1. Sr3In11 [Immm, #71]: DFT-r2SCAN V/N 28.4 Å3/atom [observed: volume 28.10 Å³/atom (170 K, diffraction)]
2. ZrSnTe4 [Cmc2_1, #36]: r²SCAN+rVV10 net magnetic moment μ 0.00 μB per atom
3. LaRhS3 [Pnma, #62]: r²SCAN+rVV10 density ρ 5.80 g/cm³, formation energy ΔEcp relative to the most competing phases 2 meV/atom, cohesion energy 5.45 eV atom⁻¹
4. Sc2Si2O7 [P21/c]: DFT-r2SCAN V/N 11.4 Å3/atom [observed: Sc2Si2O7 (C2/m): volume 11.47 Å³/atom (diffraction)]
5. orthorhombic magnesium silicon nitride [Pna2_1, #33], temperature: 300: DFT-r2SCAN c-axis lattice thermal conductivity at room temperature from the Boltzmann transport equation with r2SCAN 60.36 W/(m K) [observed: thermal conductivity 23 W/(m K) (ceramic, 300 K)]
6. Mn7F16 [C2/m, #12], temperature: 300: Boltzmann equation in r²SCAN mean relative spectral width of the phonon modes at room temperature from Boltzmann transport theory at the r²SCAN level 3.98 %, fraction of the phonon thermal conductivity carried by interband tunneling at room temperature (r2SCAN BTE) 23.61 %
7. TlBa2RuO6 [C2/m, #12]: Meep, on r²SCAN with the gap of HSE06 extinction ratio of the wire-grid polariser at a wavelength of 193 nm 19.5 dB, transmission of the wire grid at 193 nm 30 %
8. CoSnF6 [R-3]: DFT-r2SCAN calculated band gap Eg 1.96 eV
9. GaSiP [R3m, #160]: Boltzmann equation in r²SCAN fraction of the phonon thermal conductivity carried by interband tunneling at room temperature (r2SCAN BTE) 0.14 %, ratio of maximum to minimum directional lattice thermal conductivity at room temperature from the Boltzmann transport equation with the r2SCAN functional 1.46, lattice contribution to the thermal conductivity along the least conducting axis at room temperature, calculated by solving the BTE with the r²SCAN functional 42.38 W/(m K), mean relative spectral width of the phonon modes at room temperature from Boltzmann transport theory at the r²SCAN level 0.52 %, directionally averaged lattice contribution to the thermal conductivity at room temperature (DFT, r2SCAN) 55.43 W/(m K)
10. Al5C3N [P6_3/mmc, #194]: a model fitted to full electron-phonon transport (PBEsol, on bands fitted to HSE06's) peak directionally averaged thermoelectric power factor for electrons, predicted by a model fit to full matrix elements 19 μW/(cm K²)
11. Nb4CrSi3 [I4/mcm, #140], (411) face, no spin: DFT-PBEsol work function 4.22 eV
12. ullmannite-type BiIrSe: an optimally tuned hybrid (PBE-based) short-range HFX fraction αSR (tuned) 16.4 %, Wannier spread Ω of the orbital used for tuning 5.01 Å²